Computed values

- Hg1 Os4 Pb1 (P-6m2, hexagonal): PBEsol density 19.55 g/cm^3, mean nearest-neighbour distance 2.581 angstrom, a-axis length 4.589 angstrom, lattice parameter c 5.444 angstrom, average Os-site bond length (first coordination sphere) 2.810 angstrom
- Cd2 Mg2 Te7 Zn3 (R3m, rhombohedral): PBE density 4.919 g/cm^3, mean nearest-neighbour distance 2.736 angstrom, a-axis length 4.521 angstrom, lattice parameter c 77.95 angstrom, average distance from the Te site to its 4 nearest neighbors 2.775 angstrom
- Ir2Ni2GeSi (P-6m2): PBE density 13.02 g/cm^3, mean nearest-neighbour distance 2.442 angstrom, a-axis length 4.020 angstrom, lattice parameter c 5.488 angstrom, average distance from the Ir site to its 14 nearest neighbors 2.703 angstrom
- Bi1 P1 Pb1 Sn1 (R3m, rhombohedral): PBE density 6.766 g/cm^3, mean nearest-neighbour distance 2.804 angstrom, a-axis length 4.878 angstrom, lattice parameter c 20.22 angstrom, average distance from the Bi site to its 4 nearest neighbors 3.046 angstrom
- Te (Pmma, orthorhombic): PBEsol density 6.788 g/cm^3, mean nearest-neighbour distance 3.101 angstrom, a-axis length 9.322 angstrom, b 3.123 angstrom, lattice parameter c 4.289 angstrom, shortest interatomic distance involving Te 3.101 angstrom; vs lab value: Te (rhombic): density 6.24 g/cm³ (293 K)
- tetragonal WO3 (P4/ncc, tetragonal): r2SCAN density 7.079 g/cm^3, mean nearest-neighbour distance 1.830 angstrom, a-axis length 5.245 angstrom, lattice parameter c 7.909 angstrom, shortest interatomic distance involving W 1.757 angstrom; vs lab value: a = 5.288, c = 7.863 Å (diffraction); WO3 (P21/c): density 7.16 g/cm³
- Ga2 In1 P2 Sb1 (Imm2, orthorhombic): PBEsol density 4.994 g/cm^3, mean nearest-neighbour distance 2.437 angstrom, a-axis length 4.064 angstrom, b 12.36 angstrom, lattice parameter c 5.797 angstrom, average distance from the P site to its 4 nearest neighbors 2.433 angstrom
- Ga3AlNAs3 (Pm): PBEsol density 5.112 g/cm^3, mean nearest-neighbour distance 2.191 angstrom, a-axis length 5.278 angstrom, b 3.807 angstrom, lattice parameter c 7.678 angstrom, β angle of the conventional unit cell 90.25 °
- A15 Nb3Sn (Pm-3n): PBE density 8.781 g/cm^3, mean nearest-neighbour distance 2.737 angstrom, a-axis length 5.317 angstrom, average distance from the Sn site to its 12 nearest neighbors 2.972 angstrom; vs lab value: density 8.91 g/cm³ (x-ray lattice parameters), a = 5.291 Å (Cr3Si type)
- ordered BaZr0.5Hf0.5O3 (Fm-3m, cubic): r2SCAN density 7.255 g/cm^3, mean nearest-neighbour distance 2.258 angstrom, a-axis length 8.370 angstrom, average distance from the Hf site to its 6 nearest neighbors 2.080 angstrom
- Cl1 Hg2 Sb1 (R3m, rhombohedral): PBE density 6.443 g/cm^3, mean nearest-neighbour distance 2.816 angstrom, a-axis length 4.804 angstrom, lattice parameter c 21.60 angstrom, average distance from the Sb site to its 4 nearest neighbors 2.771 angstrom
- LiAlS2 (P3m1): PBEsol density 2.088 g/cm^3, a-axis length 3.754 angstrom, lattice parameter c 6.388 angstrom
- Al1 Bi1 La2 O6 (C2/m, monoclinic): r2SCAN density 7.365 g/cm^3, mean nearest-neighbour distance 2.061 angstrom, a-axis length 9.861 angstrom, b 5.692 angstrom, lattice parameter c 5.810 angstrom, β angle of the conventional unit cell 122.5 °
- Al1 C4 Cr1 Ti6 (P-6m2, hexagonal): PBE density 4.580 g/cm^3, mean nearest-neighbour distance 2.227 angstrom, a-axis length 3.060 angstrom, lattice parameter c 18.52 angstrom, average distance from the Al site to its 6 nearest neighbors 2.899 angstrom
- Cd1 O6 V2 (C2/m, monoclinic): PBEsol density 4.111 g/cm^3, mean nearest-neighbour distance 1.767 angstrom, a-axis length 10.06 angstrom, b 3.578 angstrom, lattice parameter c 7.116 angstrom, β angle of the conventional unit cell 101.8 °; vs lab value: density 4280 kg/m³, a = 9.37, c = 6.955 Å (powder X-ray diffraction, on the paper's own axes)
- Cl6 Rb2 Sc1 Tl1 (Fm-3m, cubic): PBEsol density 3.262 g/cm^3, mean nearest-neighbour distance 2.795 angstrom, a-axis length 10.88 angstrom, average distance from the Sc site to its 6 nearest neighbors 2.465 angstrom
- ordered Ta0.5Nb0.5C (Imm2, orthorhombic): PBE density 10.64 g/cm^3, mean nearest-neighbour distance 2.274 angstrom, a-axis length 3.054 angstrom, b 5.756 angstrom, lattice parameter c 5.290 angstrom, average distance from the C site to its 6 nearest neighbors 2.276 angstrom
- ordered Sr0.5Ba0.5F2 (P4/mmm, tetragonal): PBE density 4.453 g/cm^3, mean nearest-neighbour distance 2.598 angstrom, a-axis length 4.284 angstrom, lattice parameter c 6.115 angstrom, average distance from the Ba site to its 8 nearest neighbors 2.684 angstrom
- cubic RbPbI3: r2SCAN density 4.396 g/cm^3, mean nearest-neighbour distance 3.430 angstrom, a-axis length 6.336 angstrom, average distance from the Rb site to its 12 nearest neighbors 4.480 angstrom
- NaBaTiBiO6 (F-43m): PBE density 6.190 g/cm^3, mean nearest-neighbour distance 2.177 angstrom, a-axis length 8.196 angstrom, average distance from the Ti site to its 6 nearest neighbors 1.979 angstrom
- cubic perovskite SrNbO3 (Pm-3m), +1.2% biaxial strain in the (001) plane: PBE density 5.570 g/cm^3, mean nearest-neighbour distance 2.204 angstrom, shortest Sr nearest-neighbour distance 2.879 angstrom, longest Sr bond length in the first coordination shell 2.907 angstrom, relative change in the (001) interplanar spacing -0.730 %
- C1 Sn15 (Amm2, orthorhombic): PBE density 5.542 g/cm^3, mean nearest-neighbour distance 2.709 angstrom, a-axis length 4.583 angstrom, b 18.18 angstrom, lattice parameter c 12.89 angstrom, average Sn-site bond length (first coordination sphere) 2.829 angstrom
- Sb3 Sc1 Se3 Te3 (R3m, rhombohedral): PBE+D3(BJ) density 6.113 g/cm^3, mean nearest-neighbour distance 2.872 angstrom, a-axis length 4.086 angstrom, lattice parameter c 58.06 angstrom, average distance from the Sc site to its 6 nearest neighbors 2.764 angstrom
- Al2 Ta1 Zr1 (P3m1, trigonal): PBE density 7.288 g/cm^3, mean nearest-neighbour distance 2.871 angstrom, a-axis length 2.982 angstrom, lattice parameter c 28.94 angstrom, average distance from the Zr site to its 12 nearest neighbors 3.087 angstrom
- Al1 Co1 Cu1 Ti1 (Pmmm, orthorhombic): PBE density 6.250 g/cm^3, mean nearest-neighbour distance 2.526 angstrom, a-axis length 2.986 angstrom, b 4.075 angstrom, lattice parameter c 4.309 angstrom, average distance from the Cu site to its 12 nearest neighbors 2.704 angstrom
- In2GaAl3P6 (Cm): PBE density 3.475 g/cm^3, mean nearest-neighbour distance 2.411 angstrom, a-axis length 17.41 angstrom, b 3.993 angstrom, lattice parameter c 7.995 angstrom, β angle of the conventional unit cell 103.2 °
- Cd3 In3 Y2 (P-6m2, hexagonal): PBEsol density 6.927 g/cm^3, mean nearest-neighbour distance 2.981 angstrom, a-axis length 5.118 angstrom, lattice parameter c 9.084 angstrom, average Cd-site bond length (first coordination sphere) 3.244 angstrom
- F6 Li1 Na2 Tl1 (Fm-3m, cubic): PBEsol density 4.457 g/cm^3, mean nearest-neighbour distance 2.168 angstrom, a-axis length 8.210 angstrom, average distance from the Tl site to its 6 nearest neighbors 2.143 angstrom
- As1 F1 Sr1 Zn1 (P4/nmm, tetragonal): PBEsol density 5.506 g/cm^3, mean nearest-neighbour distance 2.508 angstrom, a-axis length 4.069 angstrom, lattice parameter c 8.995 angstrom, average distance from the As site to its 4 nearest neighbors 2.554 angstrom
- AgCo2Ni (P4mm): PBE density 9.345 g/cm^3, mean nearest-neighbour distance 2.488 angstrom, a-axis length 2.641 angstrom, lattice parameter c 7.248 angstrom, average distance from the Ag site to its 12 nearest neighbors 2.726 angstrom
- ScGaB2N4 (P-42m): PBEsol density 4.481 g/cm^3, mean nearest-neighbour distance 1.729 angstrom, a-axis length 3.999 angstrom, lattice parameter c 4.457 angstrom, average distance from the B site to its 4 nearest neighbors 1.646 angstrom
- ZnMn2Te3 (P-3m1): PBE density 6.445 g/cm^3, mean nearest-neighbour distance 2.875 angstrom, a-axis length 4.111 angstrom, lattice parameter c 19.64 angstrom, average distance from the Zn site to its 8 nearest neighbors 3.001 angstrom